First-principles data

We ran PBEsol on hexagonal InBiO₂ in P6₃/mmc and found that its atomic volume is 16.7 A^3/atom.
When rhombohedral Cu₆Al in R3̄m is calculated with PBEsol, the atomic volume is 11.8 A^3/atom.
When rhombohedral RbWBr₆ in R3̄m is calculated with r2SCAN, the atomic volume is 33.5 A^3/atom.
We ran r2SCAN on hexagonal Hf₆ZrTi₂ in P6/mmm and found that its atomic volume is 21.2 A^3/atom.
We ran r2SCAN on orthorhombic La₄Ni₄Ge₂AsP in Imm2 and found that its atomic volume is 20.5 A^3/atom.
When monoclinic Rb₃LiAg₂Bi₂ in Pm is calculated with HSE06, the atomic volume is 37.4 A^3/atom.
We ran r2SCAN on orthorhombic CaAg₂SiSe₄ in I222 and found that its atomic volume is 24.5 A^3/atom.
When Zr6CN2 in P-31m is calculated with PBEsol, the atomic volume is 16.2 A^3/atom.
We ran SevenNet-0 (machine-learned potential) on orthorhombic Cs₂RuF₂IBr₃ in Fmm2 (remark: doubtful: it relaxed to a cell whose proportions differ from the given one's by over 8%) and found that its atomic volume is 34.6 A^3/atom.
When orthorhombic NiPt₃Ag₂Cu₂Al₈ in Fmm2 is calculated with PET-OMat-S (machine-learned potential), the atomic volume is 14.9 A^3/atom.
When Sc4BiTe3 in Cmmm is calculated with PET-MAD-S 1.6 (machine-learned potential), the atomic volume is 25.9 A^3/atom.
When orthorhombic Pt₄Se₃SO₁₆ in Imm2 is calculated with r2SCAN, the atomic volume is 11.9 A^3/atom.
We ran r2SCAN on Sc4Pt3Ga in R-3m and found that its atomic volume is 18.0 A^3/atom.
In experiments on YH3O3 (P63/m), the volume is 8.59 Å³/atom (diffraction). When hexagonal YH3O3 in P63/m is calculated with HSE06, the atomic volume is 8.6 A^3/atom.
When monoclinic In₃Al₄P₂As₅ in Cm is calculated with HSE06, the atomic volume is 24.4 A^3/atom.
As measured, BaEu2NiO5 (Immm) has a volume of 14.24 Å³/atom (diffraction). When orthorhombic BaEu₂NiO₅ in Immm is calculated with MACE-MPA-0 (machine-learned potential), the atomic volume is 14.6 A^3/atom.
We ran PET-MAD-S 1.6 (machine-learned potential) on SrCa2Au in P4mm and found that its atomic volume is 34.9 A^3/atom.
When Ti6Ir5 in Cmmm is calculated with PBEsol, the atomic volume is 15.4 A^3/atom.
We ran r²SCAN+SOC on tetragonal La₂Ru₂GeSi in P4mm and found that its atomic volume is 21.9 A^3/atom.
We ran MACE-MPA-0 (machine-learned potential) on trigonal NiAl₅ in P3̄m1 and found that its atomic volume is 15.2 A^3/atom.
When rhombohedral Au₃AgZn₄ in R3̄m is calculated with PBEsol, the atomic volume is 15.3 A^3/atom.
When monoclinic BeZn₂TeSe₂ in Cm is calculated with PET-OMAD-S+D3(BJ) (machine-learned potential), the atomic volume is 21.5 A^3/atom.
We ran r2SCAN on rhombohedral La₃Ir₇Rh₂ in R3̄m and found that its atomic volume is 18.4 A^3/atom.
We ran PET-OMat-S (machine-learned potential) on monoclinic BaGaGeSb₃ in P2₁/m and found that its atomic volume is 31.8 A^3/atom.
We ran MACE-MPA-0 (machine-learned potential) on cubic TiCu₃ in Pm3̄m and found that its atomic volume is 13.3 A^3/atom.
When V2MnBr6 in C2/m is calculated with r²SCAN+rVV10 (remark: not the ground state), the atomic volume is 25.9 A^3/atom.
When hexagonal SrMgAl₄ in P6/mmm is calculated with PET-MAD-S 1.6 (machine-learned potential), the atomic volume is 22.4 A^3/atom.
When Au3AgSn2 in Cmcm is calculated with PET-MAD-S 1.6 (machine-learned potential), the atomic volume is 22.0 A^3/atom.
We ran r²SCAN+D3(BJ) on trigonal InGaSe₂ in P3m1 and found that its atomic volume is 26.9 A^3/atom.
When tetragonal Ta₅Rh in P4/mmm is calculated with r2SCAN, the atomic volume is 17.2 A^3/atom.
We ran PBEsol on tetragonal Ti₅WCo₄ in P4/mmm and found that its atomic volume is 13.2 A^3/atom.
We ran PBEsol on K2PbSSe in P21/m and found that its atomic volume is 35.5 A^3/atom.